{"formula": "stishovite (SiO₂)", "sg": "P4₂/mnm", "xc": "r²SCAN", "Voigt–Reuss–Hill shear modulus [GPa]": 226.5, "Young's modulus (Voigt–Reuss–Hill average) [GPa]": 546.6, "elastic stiffness constant C11 [GPa]": 452.9, "elastic stiffness constant C12 [GPa]": 202.8, "elastic stiffness constant C13 [GPa]": 195.6, "observed": "shear modulus = 220 GPa (stishovite), Young's modulus = 531 GPa (ultrasonic sound velocities), C11 = 453 GPa (stishovite (rutile structure), 298 K), C12 = 211 GPa (stishovite (rutile structure), 298 K), C13 = 204 GPa (stishovite, Brillouin scattering)"}
{"formula": "Li₅Cl₄Br", "sg": "I4/mmm", "case": "at p = 8 GPa", "xc": "PET-OMAD-S (machine-learned potential)", "average volume per atom [Å³ per atom]": 14.4}
{"formula": "cubic VC", "xc": "RPBE", "E_form [eV per atom]": -0.49, "observed": "formation enthalpy = -100.9 kJ/mol, or -0.5229 eV/atom (298 K)"}
{"formula": "α-TeO₂", "sg": "P4₁2₁2", "case": "-3.6% uniaxial strain parallel to [110]", "xc": "GGA-PBEsol", "strain-induced change in total energy [meV per atom]": 8.388, "uniaxial normal stress (compression negative) [GPa]": -5.091}
{"formula": "AlCl₃", "case": "ultrathin sheet", "xc": "GGA-PBE", "valence band maximum below the vacuum level [eV]": 7.95}
{"formula": "InVCSn", "sg": "P3m1", "xc": "revTPSS", "DOS near EF (about ±0.2 eV) [states/eV per atom]": 0.683, "average Fermi velocity [10⁵ m/s]": 2.980, "spin polarization near the Fermi level [%]": 38.10, "maximum local spin moment [Bohr magnetons]": 0.748}
{"formula": "SnMgS₂", "sg": "P4mm", "xc": "rev-vdW-DF2", "wavenumber of the lowest-lying optical phonon at the Brillouin zone centre (negative if imaginary) [cm^-1]": 68.10}
{"formula": "Mn₂NAs", "sg": "P6̄m2", "xc": "SevenNet-l3i5 (machine-learned potential)", "remark": "without LO-TO splitting", "maximum zone-center phonon frequency (no LO-TO splitting) [cm^-1]": 582}
{"formula": "Cs2NaInCl6", "sg": "Fm-3m", "case": "+1.6% biaxial strain in the (001) plane, other dimensions held", "xc": "GLLB-SC", "average electron effective mass [mₑ]": 0.58}
{"formula": "Cs₂CuAlCl₆", "sg": "Fm3̄m", "xc": "rev-vdW-DF2", "average volume per atom [Å³ per atom]": 24.9}
{"formula": "CSi₃O₈", "sg": "Cmmm", "xc": "SevenNet-0+D3(BJ) (machine-learned potential)", "average volume per atom [Å³ per atom]": 7.6}
{"formula": "Mg₃Hg₃S₅Se", "sg": "P3m1", "xc": "revPBE", "average electron effective mass [mₑ]": 0.10}
{"formula": "InGaAl₂P₄", "sg": "P3m1", "xc": "GFN1-xTB (tight binding)", "average volume per atom [Å³ per atom]": 22.8}
{"formula": "zincblende CdS", "sg": "F4̄3m", "xc": "GGA-PBEsol", "unit-cell edge length a [Å]": 5.826, "density [g cm⁻³]": 4.854, "average nearest-neighbor distance [Å]": 2.523, "observed": "a = 5.81 Å (cubic), density = 4.82 g/cm³ (cubic)"}
{"formula": "SbTaAs2Cl2", "sg": "P3m1", "case": "at 4 GPa", "xc": "PBE+D3(BJ)", "ΔV/V0 [%]": -8.208}
{"formula": "TiNiGe2Si2", "sg": "C2", "xc": "GGA-PBEsol", "unit-cell edge length a [Å]": 4.897, "b lattice parameter [Å]": 8.049, "c lattice constant [Å]": 4.927, "density [g cm⁻³]": 6.036, "average nearest-neighbor distance [Å]": 2.522, "∠(a, c) of the conventional cell [deg]": 119.2}